The (110) face of cesium lutetium silver fluoride (Cs$_2$LuAgF$_6$) (Fm-3m) (slab thickness = 12.9 Å) was studied in DFT-PBEsol, where its E$_{vac}$ − E$_{CBM}$ equals 3.30 eV.

The (100) face of Hf-Ni-Sn compound Hf$_2$Ni$_2$Sn (P4$_2$/mnm) (slab thickness = 7.0 Å) was studied in DFT-r2SCAN, where its γ$_{surf}$ equals 2.02 J/m^2.

A Br$_\text{Se}$ center (site 2 of 3) in ordered PtSe$_{1.2}$Te$_{0.8}$ (P-1) (1 in every 12 substituted) was studied in DFT (LDA), where its N(E) within ~0.4 eV of E$_F$ equals 0.398 states/eV per atom.

Within DFT-HSE06, a B$_\text{C}$ center in a sheet of Sc$_4$C$_2$F$_3$ (1 in every 8 substituted) (remark: doubtful) is found to have a vacuum work function of 3.40 eV.

Within HSEsol, the (010) surface of Y3Zn2Al3 (Cmcm) (10.5 Å film) is found to have a vacuum work function of 3.33 eV.

In the lab, undoped Ga2Se3 (phase not stated) shows a band gap of 1.9 eV. Within r²SCAN+rVV10, a Sb$_\text{Se}$ center (3-fold site) in gallium(III) selenide (I4$_1$md) (1 in every 24 substituted) is found to have a calculated maximum bandgap in the neighbourhood of the Fermi energy of 1.397 eV and a calculated highest occupied to lowest unoccupied eigenvalue gap of 0.000 eV.

Measurements on Tb2Fe2CSi2 (C2/m) find a = 10.628, b = 3.936, c = 6.77 Å (295 K, powder X-ray diffraction, on the paper's own axes). Tb$_2$Fe$_2$CSi$_2$ (C2/m) was studied in DFT-PBEsol, where its lattice parameter a equals 10.40 Å, its cell parameter along the b axis equals 3.879 Å, its cell length c equals 6.678 Å, its density equals 7.991 g/cc, its nearest-neighbor distance averaged over all atoms equals 2.127 Å and its β (conventional cell) equals 129.8 °.

Within HSE03, a V$_\text{Te}$[0] center (site 3 of 3) in Ti$_2$Mo$_2$S$_5$Te$_3$ (P3m1) (supercell of 36 atoms) is found to have a N(E) within ~0.4 eV of E$_F$ of 0.320 states/eV per atom.